Crystal	Symmetry	Case	Theory	Remark	Result	measured
trigonal WMo₃S₇Te	P3m1	neutral H at an interstitial site, 36-atom cell	LDA	-	theoretical widest band gap in the vicinity of the Fermi level 0.272 eV; theoretical HOMO-LUMO gap 0.000 eV	-
orthorhombic magnesium difluoride (MgF₂)	Imma	-	PBE	-	theoretical widest band gap in the vicinity of the Fermi level 6.400 eV; theoretical HOMO-LUMO gap 6.400 eV	MgF2 (P42/mnm): band gap = 12.4 eV (reflectance)
orthorhombic Sc₃AlN₄	Pmmm	neutral Sc vacancy (site 1 of 2), under +0.75% of biaxial strain in the (100) plane ({110} on the underlying cubic axes), 32-atom cell	HSE06	doubtful: the moment doesn't fit the electron count, so bands are partly filled on this k-mesh	theoretical widest band gap in the vicinity of the Fermi level 1.464 eV; theoretical HOMO-LUMO gap 0.000 eV; total magnetization of the cell 0.749 Bohr magnetons; largest local magnetic moment (spin contribution) 0.103 Bohr magnetons	-
rhombohedral CdB₂ZrO₆	R3̄	-	PBE0@PBE	-	theoretical widest band gap in the vicinity of the Fermi level 6.231 eV; theoretical HOMO-LUMO gap 6.231 eV	-
rhombohedral SnBiSbTe₄	R3m	neutral native Te interstitial, 28-atom cell	HSE06	-	theoretical widest band gap in the vicinity of the Fermi level 0.262 eV; theoretical HOMO-LUMO gap 0.262 eV	-
orthorhombic hafnium zirconate (HfZrO₄)	Cmmm	-	HSE06	-	theoretical widest band gap in the vicinity of the Fermi level 5.269 eV; theoretical HOMO-LUMO gap 5.269 eV	-
trigonal SnSSe	P3m1	-	r²SCAN+D3(BJ)	-	theoretical widest band gap in the vicinity of the Fermi level 0.908 eV; theoretical HOMO-LUMO gap 0.908 eV	SnSSe (alloy, P-3m1): band gap = 1.59 eV (nanostructure, diffuse reflectance)
trigonal MgCdHgS₃	P3m1	-	PBEsol	-	theoretical widest band gap in the vicinity of the Fermi level 0.691 eV; theoretical HOMO-LUMO gap 0.691 eV	-
monoclinic AuAlV₂O₇	C2	-	revPBE	-	theoretical widest band gap in the vicinity of the Fermi level 1.690 eV; theoretical HOMO-LUMO gap 1.690 eV	-
monoclinic W₃MoSe₆Te₂	Pm	-	LDA	-	theoretical widest band gap in the vicinity of the Fermi level 0.710 eV; theoretical HOMO-LUMO gap 0.710 eV	-
cubic Ba₂ZrTiO₆	Fm3̄m	neutral Zr vacancy, 40-atom cell	PBEsol	doubtful: the moment doesn't fit the electron count, so bands are partly filled on this k-mesh	theoretical widest band gap in the vicinity of the Fermi level 2.221 eV; theoretical HOMO-LUMO gap 0.000 eV	undoped Ba2ZrTiO6 (alloy, Pm-3m): band gap = 3.3 eV (diffuse reflectance)
ZrSn3S8	R-3m	P substituting for S (next to 3 Sn), 1 in 16	PBEsol	-	theoretical widest band gap in the vicinity of the Fermi level 0.529 eV; theoretical HOMO-LUMO gap 0.000 eV	-
orthorhombic GaAl₅As₆	Pmm2	-	HSE06@PBE	-	theoretical widest band gap in the vicinity of the Fermi level 2.079 eV; theoretical HOMO-LUMO gap 2.079 eV	-
alpha-rhombohedral elemental boron	-	neutral B vacancy (7-fold site), 48-atom cell	PBEsol	-	theoretical widest band gap in the vicinity of the Fermi level 0.596 eV; theoretical HOMO-LUMO gap 0.000 eV	undoped B (phase not stated): band gap = 1.55 eV (298 K)
monoclinic Mg₂Hg₃STe₄	Cm	-	HSE03	-	theoretical widest band gap in the vicinity of the Fermi level 0.771 eV; theoretical HOMO-LUMO gap 0.771 eV	-
triclinic potassium orthotungstate (K₂WO₄)	P1̄	Ta-on-W substitution, 1 in 4	HSE06@PBE	-	theoretical widest band gap in the vicinity of the Fermi level 4.558 eV; theoretical HOMO-LUMO gap 1.194 eV; total magnetization of the cell 1 Bohr magnetons; largest local magnetic moment (spin contribution) 0.305 Bohr magnetons	-
Sn₂S₃Se	-	isolated sheet	PBEsol	-	theoretical widest band gap in the vicinity of the Fermi level 0.887 eV; theoretical HOMO-LUMO gap 0.887 eV	-
rhombohedral RbKBrI	R3m	S-on-Br substitution, 1 in 7	LDA	-	theoretical widest band gap in the vicinity of the Fermi level 3.356 eV; theoretical HOMO-LUMO gap 0.000 eV	-
hexagonal WMoS₂Se₂	P6̄m2	Te-on-Se substitution, 1 in 8	HSE06@PBE	-	theoretical widest band gap in the vicinity of the Fermi level 0.874 eV; theoretical HOMO-LUMO gap 0.874 eV	WMoS2Se2 (alloy, P63/mmc): optical gap = 1.74 eV (nanostructure, UV-Vis absorbance)
tetragonal BaCaTi₂O₆	P4mm	-	PBE	-	theoretical widest band gap in the vicinity of the Fermi level 1.631 eV; theoretical HOMO-LUMO gap 1.631 eV	-
HfZrO₃Te	-	isolated sheet	HSE06@PBE	-	theoretical widest band gap in the vicinity of the Fermi level 1.549 eV; theoretical HOMO-LUMO gap 1.549 eV	-
body-centered tetragonal zinc monoxide	-	neutral Li at an interstitial site, 32-atom cell	r2SCAN	-	theoretical widest band gap in the vicinity of the Fermi level 1.157 eV; theoretical HOMO-LUMO gap 0.000 eV	undoped ZnO (P63mc): band gap = 3.2 eV (bulk)
tetragonal Li₂Cu₂SeTe	P4mm	neutral Te vacancy, 24-atom cell	HSE06	-	theoretical widest band gap in the vicinity of the Fermi level 1.405 eV; theoretical HOMO-LUMO gap 1.405 eV	-
orthorhombic BaPbSn₂O₆	Amm2	neutral antisite Pb on the Sn sublattice, 30-atom cell	revPBE+D3(BJ)	-	theoretical widest band gap in the vicinity of the Fermi level 0.914 eV; theoretical HOMO-LUMO gap 0.914 eV	-
monoclinic In₂Ga₃P₅	Cm	-	HSE06@PBE	-	theoretical widest band gap in the vicinity of the Fermi level 1.661 eV; theoretical HOMO-LUMO gap 1.661 eV	Ga0.6In0.4P (alloy, F-43m): optical gap = 1.85 eV (approximate, 3.5-4 nm film made by ion implantation on GaP(111), optical absorption)
InAlN2	P3m1	under +1.5% of biaxial strain in the (0001) plane (on the ordered crystal's own axes)	HSE03	-	theoretical widest band gap in the vicinity of the Fermi level 1.787 eV; theoretical HOMO-LUMO gap 1.787 eV	Al0.5In0.5N (alloy, wurtzite, P63mc): optical gap = 2.56 eV (film, sputtered on sapphire, degenerate n-type 10^20-10^21 cm-3, Burstein-Moss shifted)
GeSb2S2Te2	R3m	-	LDA	-	theoretical widest band gap in the vicinity of the Fermi level 0.535 eV; theoretical HOMO-LUMO gap 0.535 eV	-
NbVO5	Cc	neutral Cu interstitial, 28-atom cell	PBEsol	-	theoretical widest band gap in the vicinity of the Fermi level 0.601 eV; theoretical HOMO-LUMO gap 0.108 eV	-
rhombohedral Al₆C₃N₂	R3̄m	S-on-N substitution, 1 in 6	HSE06	doubtful	theoretical widest band gap in the vicinity of the Fermi level 0.791 eV; total magnetization of the cell 0.342 Bohr magnetons; largest local magnetic moment (spin contribution) 0.007 Bohr magnetons	-
layered alpha-lithium aluminium oxide	-	neutral native Li interstitial, 52-atom cell	r²SCAN+D3(BJ)	-	theoretical widest band gap in the vicinity of the Fermi level 7.386 eV; theoretical HOMO-LUMO gap 0.000 eV	-
tetragonal ScSi₂NbO₈	I4̄m2	Ga-on-Si substitution (site 2 of 2), 1 in 6	PBE	doubtful: the moment doesn't fit the electron count, so bands are partly filled on this k-mesh	theoretical widest band gap in the vicinity of the Fermi level 2.762 eV; theoretical HOMO-LUMO gap 0.000 eV	-
orthorhombic lanthanum dititanate	Cmc2₁	-	r²SCAN0	-	theoretical widest band gap in the vicinity of the Fermi level 5.471 eV; theoretical HOMO-LUMO gap 5.471 eV	La2Ti2O7 (P21): optical gap = 4.0 eV